vdW-DF3-opt2 predicts that orthorhombic NaB₁₅ (space group Imma, no. 74) has a volume of 8 Å³ per atom. Experimentally, NaB15 (Imma) has a volume of 7.92 Å³/atom (diffraction).

PBEsol, at 300 K with vibrations, on the crystal relaxed again in that predicts that BeAl2O4 (space group Pnma) has a volume of 8 Å³ per atom. When BeAl2O4 (Pnma) is measured, the volume is 8.14 Å³/atom (diffraction).

BLYP predicts that monoclinic iodine monochloride (space group P2₁/c, no. 14) (remark: it relaxed far from the starting structure) has a lattice constant a of 18.924 Å, a lattice constant b of 10.387 Å, a lattice constant c of 12.169 Å and a cell angle β of 99.26 degrees.

PBE gives orthorhombic CsGdZnTe₃ (space group Cmcm, no. 63) a volume of 38 Å³ per atom. When it is measured, the volume is 35.98 Å³/atom (153 K, diffraction).

LAK predicts that C15 HfMo₂ has a volume of 19 Å³ per atom. Experimentally, it has a volume of 17.97 Å³/atom (diffraction).

r2SCAN+D4 predicts that cubic barium hexaboride (space group Pm3̄m, no. 221) has an elastic constant C33 of 404 GPa, an elastic constant C44 of 117 GPa and an elastic constant C66 of 117 GPa.

MS2 gives spinel LiTi₂O₄ a lattice constant a of 8.370 Å. Experimentally, it has a = 8.405 Å (spinel, 300 K).

SCAN gives titanium silicon carbide MAX phase a bulk modulus of 197 GPa. Experiment gives Ti3SiC2 (P63/mmc) a bulk modulus of 187 GPa (polycrystal).

rVV10 predicts that gupeiite (triiron silicide) has a net magnetic moment of 1.2 μB per atom. When Fe3Si (Fm-3m) is measured, the net moment is 1.2 μB/atom (roughly).

r2SCAN+D4 gives rock-salt europium sulfide a spin moment of Eu of 6.79 μB.

BEEF-vdW predicts that fluorite-type barium fluoride (remark: without LO-TO splitting) has a highest zone-center phonon frequency of 227 cm⁻¹. In the lab, BaF2 (Fm-3m) shows a highest zone-centre phonon of 240.9 cm⁻¹ (fluorite, single crystal, 300 K, Raman spectroscopy).

BLYP gives scheelite-type potassium periodate a lattice constant a of 5.938 Å and a lattice constant c of 13.265 Å. Measurements on KIO4 (I41/a) find a = 5.75, c = 12.63 Å (tetragonal).

PBE predicts that wurtzite aluminum nitride (space group P6₃mc, no. 186) has a calculated band gap of 4.0 eV. Experimentally, AlN (P63mc) has a band gap of 6.2 eV (2H, direct).

LC-ωPBE gives monoclinic Rb₄Ge(P₂S₆)₂ (space group C2/c, no. 15) (on the r2SCAN+rVV10 structure) a calculated least direct gap of 8.30 eV.

AM05 predicts that zircon-type lutetium orthovanadate has a lattice constant a of 7.034 Å and a lattice constant c of 6.183 Å. Measurements on LuVO4 (I41/amd) find a = 7.025, c = 6.235 Å (powder).

PBE gives orthorhombic heptachromium tricarbide a volume of 9 Å³ per atom. In the lab, it shows a volume of 9.63 Å³/atom (diffraction).

LDA gives B3 aluminum antimonide a formation energy of -0.1 eV per atom. Experimentally, it has a formation enthalpy of -50.2 kJ/mol.

r2SCAN+rVV10 predicts that anti-CdI2-type tantalum hemicarbide has a cohesive energy of 8.85 eV per atom. Measurements on Ta2C (hexagonal) find a cohesive energy of 8.58 eV per atom (atomization energy from thermochemical data at 298 K).

r2SCAN0 gives MgAl2O4 spinel (space group Fd-3m) an electronic permittivity of 2.77. As measured, MgAl2O4 (Fd-3m) has an electronic permittivity of 2.77 (300 K, infrared reflectance).

r2SCAN0 gives tetragonal ScAu₂ (space group I4/mmm, no. 139) a volume of 18 Å³ per atom.

rVV10 predicts that half-Heusler MnNiSb (space group F4̄3m, no. 216) has a longitudinal speed of sound of 4.77 km/s, a transverse speed of sound of 2.48 km/s and a Debye temperature of 318 K. In experiments on it, the Debye temperature is 312 K (bulk value, inelastic neutron scattering).

optB88-vdW gives hexagonal Lu₅Ge₃ (space group P6₃/mcm, no. 193) a formation energy of -0.8 eV per atom. In experiments on Lu5Ge3 (P63/mcm), the formation enthalpy is -745 kJ/mol (give or take 0.023, at 298 K).

BEEF-vdW gives cubic lead fluoride (space group Fm3̄m, no. 225) (remark: without LO-TO splitting) a highest zone-center phonon frequency of 234 cm⁻¹. When it is measured, the highest zone-centre phonon is 257 cm⁻¹ (300 K, Raman scattering).

RPBE gives cubic europium(II) fluoride (space group Fm3̄m, no. 225) a volume of 18 Å³ per atom. When it is measured, the volume is 16.23 Å³/atom (diffraction).

HSEsol gives SmScO3 (space group Pnma) an elastic constant C33 of 315 GPa, an elastic constant C44 of 91.9 GPa and an elastic constant C66 of 114 GPa.

r²SCAN predicts that hexagonal thorium disilicide (space group P6/mmm, no. 191) has a lattice constant a of 4.113 Å and a lattice constant c of 4.182 Å. Measurements on ThSi2 (P6/mmm) find a = 3.985, c = 4.22 Å (diffraction).

r2SCAN+D3 gives BaCoF4 (space group Cmc21) a spin moment of Co of 2.56 μB. In the lab, it shows an ordered moment of 3.4 μB (for Co, 4.7 K).

r²SCAN predicts that C16 Zr2Ni (space group I4/mcm) has a spin moment of Ni of 0.00 μB.

MS2 gives B2 RuGa (space group Pm-3m) a formation energy of -0.4 eV per atom. In experiments on it, the formation enthalpy is -70.8 kJ/mol, or -0.367 eV per atom (give or take 0.024, by direct synthesis calorimetry).

BEEF-vdW gives cubic MnPd (space group Pm3̄m, no. 221) a formation energy of -0.4 eV per atom.

BLYP gives celestine (strontium sulfate) a calculated band gap of 5.7 eV.

AM05 gives hexagonal BaSn₅ (space group P6/mmm, no. 191) a volume of 29 Å³ per atom.